VMnCoPd in Pmmm, #47 by DFT (r2SCAN) (remark: doubtful) → mean atomic volume 13.4 A^3/atom
ZrW₂MoSi₄ in C2/m, #12 by rMS-RPBEl (remark: doubtful: it includes the strain energy of another functional's geometry) → ΔE_f 0.01 eV/atom
Ru₂Ir₉Co in P4/mmm, #123, +2.4% biaxial strain in (001), no Poisson relaxation by MS1 (remark: doubtful) → maximum spin magnetic moment on a single atom 1.834 Bohr magnetons
WP2 in Cmc21, +2.4% shear strain between [100] and [001] by DFT (PBEsol) → calculated E_gap 0.00 eV; vs measured: unstrained WP2 (Cmc21): band gap = 0 eV (a metal, no gap)
SrCaSn₂O₆ in P4/mmm, #123, with the lattice vectors of BaCaSn₂O₆ by evGW0@r2SCAN → calculated E_gap 3.58 eV
Mn₃NbZn₈ in P3m1, #156, at 5 GPa by PBEsol+DMFT → calculated E_gap 0.00 eV
SrPd2CdAl in I-4m2 by DFT (r2SCAN) (remark: doubtful: the k-mesh, or the interpolation on it, may be too coarse) → lattice constant a 4.324 Å, unit cell dimension c 11.54 Å
InGaSeTe in R3m, #160 by r2SCAN+D3(BJ) → elastic constant C13 10.43 GPa, elastic constant C33 29.18 GPa, elastic constant C44 8.77 GPa, Poisson's ratio (Voigt–Reuss–Hill average) 0.250
CoPt₃Ti₃Al in C222, #21 by DFT (r2SCAN) (remark: doubtful: it includes the strain energy of another functional's geometry) → ΔE_f -0.79 eV/atom
UPd₄Al in F4̄3m, #216 by DFT (PBEsol) → crystallographic density D_x 11.43 g cm⁻³, mean NN distance 2.751 Å, lattice constant a 7.376 Å, mean Pd-site bond distance (CN = 6) 2.608 Å
Cu₈Ge in I4/mmm, #139 by PET-MAD-S 1.6 (machine-learned potential) (remark: without LO-TO splitting) → highest optical phonon frequency at Γ 211 cm^-1
In₂Al₄P₃Sb₃ in P4̄m2, #115 by DFT (r2SCAN) → mean atomic volume 26.4 A^3/atom
RbKHgTe in F4̄3m, #216 by DFT (LDA) (remark: without LO-TO splitting) → highest optical phonon frequency at Γ 110 cm^-1
CoPd₄NiSn₂ in Amm2, #38 by OFR2 → electronic density of states near the Fermi level (within about 0.2 eV) 0.612 states/eV per atom, spin polarisation in the vicinity of the Fermi level -30.92 %, maximum spin magnetic moment on a single atom 1.558 Bohr magnetons
Mn₅Fe₂Co₃ in P4/mmm, #123 by MEAM (force field) → mean atomic volume 11.6 A^3/atom
Y₃Ni₃Sn in Cmcm, #63 by DFT (r2SCAN) → mean atomic volume 20.0 A^3/atom
Mg₂NF in Fd3̄m, #227 by DFT (r2SCAN) → mean atomic volume 10.9 A^3/atom; vs measured: Mg2NF (I41/amd): volume = 11.00 Å³/atom (diffraction)
Ta₄RhIn in I422, #97 by optB86b-vdW → mean atomic volume 18.1 A^3/atom
Mn₂FePtNi₂ in P4mm, #99 by MACE-MPA-0 (machine-learned potential) (remark: without LO-TO splitting) → highest optical phonon frequency at Γ 248 cm^-1
SrCaIr₂Al₆ in Amm2, #38 by DFT (PBEsol) → electronic density of states near the Fermi level (within about 0.2 eV) 0.519 states/eV per atom
V₂ZrCo₃ in P4/mmm, #123 by vdW-DF-cx → electronic density of states near the Fermi level (within about 0.2 eV) 1.066 states/eV per atom, spin polarisation in the vicinity of the Fermi level 25.26 %, maximum spin magnetic moment on a single atom 1.065 Bohr magnetons
In₆AlSb₇ in R3m, #160 by DFT (r2SCAN) (remark: doubtful: the gap is so narrow that the bands may be inverted) → conduction-band effective mass 0.02 m0
CaCu₂As₂ in P4/nmm, #129 by hybrid DFT (HSE06) → calculated E_gap 0.00 eV
BaCu₂Si in Pmmn, #59 by MACE-MPA-0 (machine-learned potential) (remark: without LO-TO splitting) → highest optical phonon frequency at Γ 296 cm^-1
Ta₂IrAl₅ in C2/m, #12 by hybrid DFT (HSE06) → calculated E_gap 0.00 eV
GaBr₂ in Cm, #8 by rev-vdW-DF2 → mean atomic volume 32.8 A^3/atom
NbSe₂ in P6₃/mmc, #194, +1.5% [11̄00] uniaxial strain by r2SCAN+D3(BJ) → electronic density of states near the Fermi level (within about 0.4 eV) 0.605 states/eV per atom, strain energy 1.753 meV per atom, uniaxial normal stress (compression negative) 1.887 GPa
CoGe₂ in C2/m, #12 by DFT (PBEsol) → lattice constant a 8.367 Å, unit cell dimension b 3.341 Å, unit cell dimension c 7.005 Å, crystallographic density D_x 8.030 g cm⁻³, mean NN distance 2.391 Å, lattice angle β of the conventional cell 120.4 deg; vs measured: CoGe2 (face-centered orthorhombic): density = 7.5 g/cm³
Zr₂Ti₂Cr₃N₇ in R3m, #160 by DFT (PBEsol) → electronic density of states near the Fermi level (within about 0.4 eV) 0.428 states/eV per atom, spin polarisation in the vicinity of the Fermi level 12.25 %, maximum spin magnetic moment on a single atom 2.140 Bohr magnetons
Ni₂CoCuIn₂ in P3m1, #156, +3% (0001) biaxial strain by DFT (PBEsol) → electronic density of states near the Fermi level (within about 0.2 eV) 0.677 states/eV per atom, spin polarisation in the vicinity of the Fermi level -13.49 %, maximum spin magnetic moment on a single atom 0.782 Bohr magnetons, strain energy 21.25 meV per atom, average in-plane stress (σ_xx + σ_yy)/2 (tensile > 0) 8.646 GPa
FeCoPtNi in P2/m, #10, -1% (100) biaxial strain by EAM (force field) → mean atomic volume 11.4 A^3/atom
Ti₃SbTe₆ in R3̄, #148, with the lattice vectors of Ti₃VTe₆ by DFT (PBEsol) → electronic density of states near the Fermi level (within about 0.2 eV) 0.555 states/eV per atom